| crystal | space group | system | method | result | experiment |
|---|---|---|---|---|---|
| AlTeI | P21/c | - | optB86b-vdW | average volume per atom 36 Å³/atom | - |
| Ga₂Mg | I4₁/amd | - | r2SCAN, from the optical spectrum | ħω_p (Drude) 7.85 eV | - |
| Ag₃TaTe₄ | P-43m | - | r2SCAN+rVV10 | calculated energy gap 1.4 eV | - |
| Ba₃Ge₂C₆H₃ | R3m | - | DFT-r2SCAN | density ρ 4.60 g/cm3; E_compound − E_competing phases 9 meV per atom; atomisation energy per atom 5.12 eV atom⁻¹; density of states at the Fermi level 0.15 per eV per atom | - |
| AsMoNaO₆ | Pca2₁ | - | DFT-r2SCAN | ε_inf 3.31; frequency of the lowest Γ-point optical mode 44 cm-1; highest Γ-point phonon frequency including LO–TO splitting 995 cm-1; average frequency of the IR-active modes 195 cm-1 | - |
| H₈NbSc₃ | Pm-3m | - | DFT-r2SCAN | net magnetic moment μ 0.0 μ_B/atom | - |
| FOSc | Pmmn | - | DFT-r2SCAN | ε_inf 3.50 | - |
| AuLi₂Pt | P4/mmm | - | DFT-PBEsol | net magnetic moment μ 0.0 μ_B/atom | - |
| LiAgCeCl6 | P312 | - | r2SCAN+rVV10 | average volume per atom 25 Å³/atom | - |
| O₆Ta₂Zn | R3 | - | DFT-r2SCAN | enthalpy of formation -2.7 eV atom⁻¹ | - |
| KBC7 | P-6m2 | - | DFT-r2SCAN | average volume per atom 13 Å³/atom | - |
| Al₃B₈Mo | Fmmm | - | time-dependent r2SCAN | main peak position of the TDDFT energy-loss function 23.1 eV | - |
| BiLi₂O₆Sb | R3 | - | DFT-r2SCAN | average volume per atom 12 Å³/atom | - |
| C₄₈Cs₆Hg | P6/mmm | - | r2SCAN, for the best-conducting or the mean polarisation | first plasmon energy E_p (best-conducting or mean polarisation) 2.31 eV | - |
| AlCsGeS₄ | I-4 | - | r2SCAN+rVV10 | enthalpy of formation -1.1 eV atom⁻¹ | - |
| InNi₂Y | Fm-3m | - | a learned potential, harmonic, on a structure that the potential relaxed and DFT didn't | wavenumber of the lowest-lying q = 0 optical phonon computed with an ML potential (negative for an unstable mode) 111 cm-1; maximum phonon frequency at Γ from a machine-learned interatomic potential (no NAC) 207 cm-1; lowest cell-doubling zone-boundary phonon frequency (MLIP, imaginary modes shown as negative) 70 cm-1; frequency of the most unstable phonon mode with a machine-learned interatomic potential (negative, or 0 if all modes are stable) 0 cm-1; phonon ω_max (MLIP) 207 cm-1; average phonon frequency from a machine-learning interatomic potential 135 cm-1 | - |
| CPbZr₂ | P6₃/mmc | - | r2SCAN+rVV10 | solar absorptance of a flat surface 45 %; −Re(ε)/Im(ε) at a wavelength of 633 nm 0.00; reflectance (633 nm) 49 % | - |
| BaMgNa₃Sn | P4/nmm | - | DFT-r2SCAN | net magnetic moment μ 0.0 μ_B/atom | - |
| RbSbTe₂ | R-3m | - | DFT-r2SCAN | ε_inf 11.50 | - |
| AsNaTe₂Zr₂ | R-3m | - | DFT-PBEsol | ξ_clean 1009 nm; λ × mean-squared phonon energy 111 meV²; intrinsic London penetration depth 81 nm; Allen–Dynes logarithmic average frequency 12.6 meV | - |
| AsCdSb₈ | Cm | spin-restricted | r2SCAN+rVV10 | enthalpy of formation 0.0 eV atom⁻¹ | - |
| LiBaAuBiAs | P4/nmm | - | DFT-r2SCAN | enthalpy of formation -0.8 eV atom⁻¹ | - |
| KLaTe₂ | R-3m | - | DFT-r2SCAN | ε_inf 5.66 | - |
| LaO₄Pa | I4₁/amd | - | DFT-r2SCAN | total (electronic + ionic) dielectric constant 28 | - |
| tetragonal TlInSe2 | I4/mcm | - | r2SCAN+rVV10 | electron density-of-states effective mass 0.43 m_e; m*_e along the lightest axis 0.41 m_e; heaviest principal electron mass 0.45 m_e; interband spacing to the next-higher band at the electron band edge 1.70 eV; density of states effective mass of holes m_dh 0.59 m_e; minimum eigenvalue of the hole effective-mass tensor 0.36 m_e | - |
| BiI₃ | C2/m | - | r2SCAN+rVV10 | average volume per atom 43 Å³/atom | BiI3 (R-3): volume = 42.23 Å³/atom (diffraction) |
| TaW2C | I4/mmm | - | r2SCAN, from the Fermi surface | average plasma frequency 7.06 eV | - |
| F₃LiNa₂ | C2/c | - | DFT-PBEsol | net magnetic moment μ 0.0 μ_B/atom | - |
| Pd₂Te₂Ti | I-42d | - | r2SCAN+rVV10 | total (electronic + ionic) dielectric constant 21 | - |
| PaPt₄Y | I4mm | - | DFT-r2SCAN | electrical resistivity at 300 K 11 uOhm cm | - |
| cubic BaCl₂ | Fm-3m | - | DFT-HSE06 | calculated minimum direct energy gap 6.92 eV | - |
| NaAl2Se3I | Cm | - | r2SCAN+rVV10 | enthalpy of formation -1.1 eV atom⁻¹ | - |